With MACE-MPA-0 (machine-learned potential), we obtain for ZrTa2Si2 (P4/mbm, #127) a G_VRH of 109.9 GPa, a Young's modulus E in the Hill approximation of 269.2 GPa, an elastic stiffness c11 of 291.7 GPa, an elastic stiffness c12 of 68.34 GPa, an elastic stiffness c13 of 116.1 GPa and an elastic stiffness c33 of 286.9 GPa.
Calculations on Co7Cu3 (P-6m2, #187) with MACE-MPA-0 (machine-learned potential) yield a G_VRH of 71.04 GPa, a Young's modulus E in the Hill approximation of 187.4 GPa, an elastic stiffness c11 of 294.2 GPa, an elastic stiffness c12 of 159.5 GPa, an elastic stiffness c13 of 84.68 GPa and an elastic stiffness c33 of 310.9 GPa.
With PET-OMAD-S (machine-learned potential), we obtain for MgBeSi2AsP3 (P1, #1) a G_VRH of 41.58 GPa, a Young's modulus E in the Hill approximation of 106.3 GPa, a highest Γ-point phonon frequency of the simulation cell of 531.5 cm^-1, a mixing energy relative to MgBeSi2As4 and MgBeSi2P4 in the I-4 structure of 1.669 meV per atom, a Poisson's ratio (Voigt–Reuss–Hill average) of 0.279 and a longitudinal sound velocity v_l (polycrystalline) of 6.968 km s⁻¹.
With MACE-MPA-0 (machine-learned potential), we obtain for Li3CuCl4 (R3m, #160) a G_VRH of 9.26 GPa, a Young's modulus E in the Hill approximation of 24.84 GPa, an elastic stiffness c11 of 42.29 GPa, an elastic stiffness c12 of 21.76 GPa, an elastic stiffness c13 of 15.62 GPa and an elastic stiffness c33 of 43.86 GPa.
Calculations on IrGe4 (Ccce, #68) with PET-MAD-S 1.6 (machine-learned potential) (remark: doubtful: it relaxed to a cell whose proportions differ from the given one's by over 8%) yield a G_VRH of 45.55 GPa, a Young's modulus E in the Hill approximation of 119.6 GPa, a Poisson's ratio (Voigt–Reuss–Hill average) of 0.313, a longitudinal sound velocity v_l (polycrystalline) of 4.249 km s⁻¹, an isotropic aggregate V_S of 2.219 km s⁻¹ and an elastic Debye temperature θ_D of 285.6 K. Experimentally, IrGe4 (P3121) has a Debye temperature of 357.8 K (calorimetric, low-temperature specific heat).
Calculations on Co2Pt4AuCu (P4mm, #99) with EAM (force field) yield a G_VRH of 51.46 GPa, a Young's modulus E in the Hill approximation of 142.9 GPa, an elastic stiffness c11 of 327.4 GPa, an elastic stiffness c12 of 167.9 GPa, an elastic stiffness c13 of 195.3 GPa and an elastic stiffness c33 of 208.5 GPa.
Calculations on HfTi5Rh8In2 (P2/m) with PET-OMAD-S (machine-learned potential) yield a G_VRH of 59.17 GPa, a Young's modulus E in the Hill approximation of 160.3 GPa, a highest Γ-point phonon frequency of the simulation cell of 266.6 cm^-1, a Poisson's ratio (Voigt–Reuss–Hill average) of 0.355, a longitudinal sound velocity v_l (polycrystalline) of 5.109 km s⁻¹ and an isotropic aggregate V_S of 2.425 km s⁻¹.
With PET-OMAD-S+D3(BJ) (machine-learned potential), we obtain for RhSnTe (P2_1/c, #14) a G_VRH of 54.34 GPa, a Young's modulus E in the Hill approximation of 140.1 GPa, a Poisson's ratio (Voigt–Reuss–Hill average) of 0.289, a longitudinal sound velocity v_l (polycrystalline) of 4.490 km s⁻¹, an isotropic aggregate V_S of 2.446 km s⁻¹ and an elastic Debye temperature θ_D of 293.1 K.